First-principles data

[HISS] CaSiN2 in No. 122, under 15 GPa: calculated lowest direct bandgap = 6.392 eV; vs lab value: CaSiN2 (orthorhombic, Pbca) at ambient pressure: optical gap = 4.16 eV (approximate value, diffuse reflection spectrum)
[DFT-r2SCAN] SnSiGe2 in Fmm2, +4.5% biaxial strain in the (010) plane, other dimensions held: electronic density of states near the Fermi level (within about 0.2 eV) = 0.051 states/eV per atom, strain energy = 43.20 meV atom⁻¹, average in-plane stress (σxx + σyy)/2 (tensile > 0) = 5.356 GPa
[DFT (LDA)] ZrSnO4 in No. 65 (remark: without LO-TO splitting): highest Γ-point phonon frequency = 759 1/cm
[DFT-PBEsol] MgPtPd2 in No. 123, (001)-plane biaxial strain: +2%, cell clamped out of plane: frequency of the lowest Γ-point optical mode (negative values denote imaginary frequencies) = 118.5 1/cm
[DFT-PBEsol] ZrTiCo2Cu2In2 in No. 115: bulk modulus B = 154 GPa
[DFT (LDA)] InGaPSb in No. 17: formation energy = -0.14 eV per atom
[BLYP] LiO in P42/mnm, +1.6% uniaxial strain along [100], other dimensions held (remark: without LO-TO splitting): highest Γ-point phonon frequency = 808 1/cm; vs lab value: unstrained LiO (P63/mmc): highest zone-centre phonon = 790 cm⁻¹ (powder, Raman)
[DFT-r2SCAN] Mg2ZnSSe2 in No. 44: mass density = 3.527 g cm⁻³, average nearest-neighbor distance = 2.434 Å, unit-cell edge length a = 4.052 Å, lattice parameter b = 12.29 Å, lattice constant c = 5.750 Å, mean Mg-site bond distance (CN = 4) = 2.531 Å
[BEEF-vdW] TiNbCN in No. 123: formation energy = -1.07 eV per atom
[DFT-r2SCAN] MoZr2N in No. 71: formation energy = -0.72 eV per atom
[DFT-r2SCAN] MgScSi2 in No. 123: in-plane ρλ product = 8.260 10⁻¹⁶ Ω m², c-axis resistivity–mean free path product = 11.86 10⁻¹⁶ Ω m²
[PET-MAD-S 1.6 (machine-learned potential)] Cd4SSe2Te in No. 160: volume per atom = 23.4 Å^3/atom
[DFT-HSE06] ZnC4H4SeS3 in No. 1: calculated E_gap = 2.99 eV
[DFT-PBEsol] Nb8TaW3 in No. 12: longitudinal sound velocity vl (polycrystalline) = 4.761 km s⁻¹, polycrystalline transverse sound velocity = 1.955 km s⁻¹, ΘD (elastic) = 256.4 K
[EAM (force field)] W3Fe5 in No. 123, under 4.5 GPa (remark: without LO-TO splitting): highest Γ-point phonon frequency = 275 1/cm
[HSE03] TiAg3 in No. 194, -2% isotropic strain within the (0001) plane: calculated E_gap = 0.00 eV
[r2SCANh] CdBe5S4Te2 in P3m1: volume per atom = 18.8 Å^3/atom
[PBEsol+U] LiCo2GaSe4 in No. 121 (remark: doubtful): reciprocal of the direction-averaged inverse hole effective mass = 1.430 m_e
[DFT-r2SCAN] LaScPt2Zn in No. 119, +3% isotropic strain within the (001) plane: frequency of the lowest Γ-point optical mode (negative values denote imaginary frequencies) = 66.13 1/cm
[DFT-HSE06] TiSi5C6 in P3m1: C13 = 75.26 GPa, C33 = 514.1 GPa, C44 = 40.83 GPa, Voigt-Reuss-Hill Poisson ratio ν_VRH = 0.296
[DFT-r2SCAN] TiMoN2 in Pnnm: formation energy = -1.12 eV per atom
[DFT-PBEsol] Ba2FeAg in No. 160: mass density = 5.012 g cm⁻³, average nearest-neighbor distance = 2.978 Å, unit-cell edge length a = 4.485 Å, lattice constant c = 25.02 Å, mean Ag-site bond distance (CN = 3) = 2.589 Å
[AM05] CoNiSi2 in No. 99, keeping the PtNiSi2 lattice: magnetization M = 0.03 μB per atom
[DFT-r2SCAN] CdSnSeO6 in No. 149: volume per atom = 12.1 Å^3/atom
[DFT (LDA)] alpha-AgGaO2 in No. 166: volume per atom = 11.6 Å^3/atom; vs lab value: AgGaO2 (Pna21): volume = 13.59 Å³/atom (293 K, diffraction)
[DFT-r2SCAN] AuGeSb in No. 156 (remark: without LO-TO splitting): highest Γ-point phonon frequency = 130 1/cm
[DFT-HSE06] MgCd2ZnSSe3 in No. 6: calculated lowest direct bandgap = 1.904 eV
[rev-vdW-DF2] SiS2 in P42/nmc, on the lattice of GeS2 (remark: doubtful: two programs disagree under rev-vdW-DF2): calculated E_gap = 1.51 eV
[AM05] LaLuZrGa2 in No. 119: volume per atom = 24.0 Å^3/atom
[DFT-PBEsol] Hf3VN4 in No. 47: magnetization M = 0.14 μB per atom
[DFT-r2SCAN] ordered In0.6Al0.4N in No. 44: highest phonon frequency at q = 0 for the cell used in the calculation = 717.2 1/cm
[GFN1-xTB (tight binding)] In3P2As in No. 44 (remark: without LO-TO splitting): highest Γ-point phonon frequency = 340 1/cm